SnSi5 (P3m1), Al substituting for Si (site 1 of 10), 1 in 30 | PET-OMAD-S (machine-learned potential) | substitution energy E_sub: 0.43 eV
gallium aluminum phosphide GaAl₂P₃ (P3m1, trigonal), neutral gallium monovacancy (VGa) (site 2 of 2), 48-atom cell | PBEsol+D3(BJ) (remark: doubtful: the moment doesn't fit the electron count, so bands are partly filled on this k-mesh) | total magnetization of the cell: 1.218 μ_B | maximum spin magnetic moment on a single atom: 0.199 μ_B
AlCdSbS (R3m, rhombohedral), (112̄0) slab, 8.5 Å film | N12 | electron affinity: 3.55 eV
yttrium copper oxide Y₃CuO₆ (P1̄, triclinic), (110) slab, 8.6 Å film | PBEsol | electron affinity: 4.78 eV
Zr-Ru-Fe-Sn compound ZrRuFeSn (F4̄3m, cubic) | r2SCAN | ΔEf: -0.32 eV atom⁻¹
Ir₂CaSiGe (P4/nmm, tetragonal), (100) slab, 8.3 Å film | LDA (remark: doubtful: it includes the strain energy of another functional's geometry) | E_surf: 1.57 J m⁻²
K₂BC₃N₃ (Fdd2, orthorhombic) | HSE06 | computed band gap Eg: 3.49 eV
In3GaAlSb5 (Imm2), neutral In vacancy (site 2 of 3), 30-atom cell | r2SCAN | computed largest spacing between adjacent energy levels near the Fermi level: 0.327 eV | computed highest occupied to lowest unoccupied eigenvalue gap: 0.000 eV
Sn2GeTe4 (C2/m) | PBEsol | electronic DOS in a window of about ±0.4 eV centered on the Fermi energy: 0.397 states/eV per atom | Voigt–Reuss–Hill shear modulus: 14.29 GPa | aggregate Young's modulus Y (VRH): 37.89 GPa | νH: 0.326 | isotropic aggregate VP: 2.926 km/s | polycrystalline transverse sound velocity: 1.488 km/s
As₄S₃Te₃ (Cm, monoclinic) | r2SCAN+D3(BJ) (remark: doubtful: it includes the strain energy of another functional's geometry) | ΔEf: -0.03 eV atom⁻¹
Ca-Ir-Au-In compound Ca₂IrAuIn₄ (Pm, monoclinic) | r2SCAN | electronic DOS in a window of about ±0.4 eV centered on the Fermi energy: 0.420 states/eV per atom
palladium silicide Pd₄Si (Fdd2, orthorhombic), gallium atom occupying a silicon lattice site (GaSi), 1 in 6 | PBEsol (remark: doubtful) | substitution energy E_sub: 0.77 eV
wurtzite CdS, nickel atom occupying a cadmium lattice site (NiCd), 1 in 18 | LDA (remark: doubtful) | computed largest spacing between adjacent energy levels near the Fermi level: 0.371 eV; vs measured: undoped CdS (P63mc): band gap = 2.42 eV
LaNaC₂O₆ (Pmc2₁, orthorhombic), germanium atom occupying a carbon lattice site (GeC) (site 1 of 2), 1 in 8 | HSE06 (remark: doubtful: the cell isn't fully relaxed) | computed largest spacing between adjacent energy levels near the Fermi level: 6.096 eV | computed highest occupied to lowest unoccupied eigenvalue gap: 6.096 eV
Mg2Sc2Pd (I4/mmm), neutral Pd-on-Sc antisite, 25-atom cell, from the pure elements | PBEsol | formation energy: -0.62 eV
RhTeCl (C2/m), sheet, 1 layer | HSEsol | electron band mass: 0.41 m_e
TeSe₂, sulfur atom occupying a selenium lattice site (SSe) in a sheet, 1 in 24 | N12 | electron affinity: 3.51 eV
K2NaIrH6 (Fm-3m), Cd substituting for Ir, 1 in 4 | BLYP | total magnetization of the cell: 1 μ_B | maximum spin magnetic moment on a single atom: 0.123 μ_B
Pt-Au compound Pt₂Au (I4/mmm, tetragonal), (110) slab, 4.0 Å film | optB88-vdW (remark: doubtful: it includes the strain energy of another functional's geometry) | E_surf: 1.81 J m⁻²
MoB, (100) film, about 8 Å thick, with W for the outermost Mo | HSE06 | computed band gap Eg: 0.00 eV
titanium telluride Ti₅Te₈ (C2/m, monoclinic), neutral tellurium monovacancy (VTe) (site 2 of 3), 26-atom cell | PBEsol | electronic DOS in a window of about ±0.4 eV centered on the Fermi energy: 0.873 states/eV per atom
zirconium nickel silicide Zr₃Ni₂Si₄ (C2/m, monoclinic) | SevenNet-l3i5 (machine-learned potential) | Voigt–Reuss–Hill shear modulus: 63.71 GPa | aggregate Young's modulus Y (VRH): 168.6 GPa | νH: 0.323 | isotropic aggregate VP: 6.383 km/s | polycrystalline transverse sound velocity: 3.265 km/s | elastic Debye temperature θD: 436.4 K
hexagonal MgB₂, titanium atom occupying a magnesium lattice site (TiMg), 1 in 8 | r2SCAN | electronic DOS in a window of about ±0.4 eV centered on the Fermi energy: 0.230 states/eV per atom
titanium tantalum carbide TiTa₅C₃ (R3, rhombohedral), zirconium atom occupying a tantalum lattice site (ZrTa) (site 2 of 3), 1 in 20 | PBEsol | substitution energy E_sub: 0.38 eV